Computed values

## orthorhombic Mg$_{10}$Si$_3$O$_{14}$(OH)$_4$ (space group Pnn2, orthorhombic)
PBE results
mean atomic volume: 9.2 Å3/atom
experiment: volume 8.94 Å³/atom (diffraction)

## orthorhombic Ba$_2$BiInSe$_5$ (space group Cmc2$_1$, orthorhombic)
LAK results
lattice parameter a: 4.398 Å
b lattice parameter: 19.724 Å
c: 13.536 Å
experiment: a = 4.328, b = 19.117, c = 13.181 Å (293 K, diffraction, on the paper's own axes)

## orthorhombic Cr$_3$C$_2$ (space group Pnma, orthorhombic)
revPBE+D3 results
elastic constant C$_{33}$: 548 GPa
elastic constant C$_{44}$: 257 GPa
elastic constant C$_{66}$: 272 GPa

## MnP-type NiSi (space group Pnma)
PBE results
aggregate shear modulus: 79.4 GPa
polycrystalline Young's modulus E: 206 GPa
aggregate Poisson's ratio: 0.295
elastic constant C$_{11}$: 269 GPa
elastic constant C$_{12}$: 162 GPa
elastic constant C$_{13}$: 92.7 GPa
experiment: NiSi (Pnma): Young's modulus 132 GPa (average for polycrystalline thin film)

## brucite Mg(OH)$_2$ (space group P-3m1, trigonal)
BEEF-vdW results
elastic constant C$_{33}$: 21.3 GPa
elastic constant C$_{44}$: 13.9 GPa
elastic constant C$_{66}$: 49.8 GPa
experiment: C33 46.3 GPa (brucite, trigonal, single crystal, 300 K, Brillouin scattering), C44 21.7 GPa (brucite, trigonal, single crystal, 300 K, Brillouin scattering)

## tetragonal Bi$_2$O$_2$Se (space group I4/mmm, tetragonal)
optB86b-vdW results
formation energy from the elements: -1.08 eV atom⁻¹
experiment: formation enthalpy -438 kJ/mol (give or take 0.035, at 298 K, from decomposition pressures)

## RbCoF3 (space group Pm-3m)
RPBE results
lattice parameter a: 4.267 Å
experiment: a = 4.116 Å (perovskite)

## perovskite GdScO$_3$
AM05 results
mean atomic volume: 12.3 Å3/atom
experiment: volume 12.47 Å³/atom (diffraction)

## BiCu3O2(SeO3)2Cl (space group Pmmn)
B3LYP results
total magnetic moment per atom: 0.20 Bohr magnetons per atom

## monoclinic GaTe (space group C2/m)
optB88-vdW results
v$_L$: 2.83 km/s
speed of sound (shear): 1.64 km/s
Debye temp.: 165 K
experiment: Debye temperature 158 K (monoclinic)

## α-MgH2 (space group P42/mnm)
HSEsol results
calculated smallest direct gap: 5.67 eV

## Eu2W3O12 (space group C2/c)
PBE+U results
formation energy from the elements: -2.56 eV atom⁻¹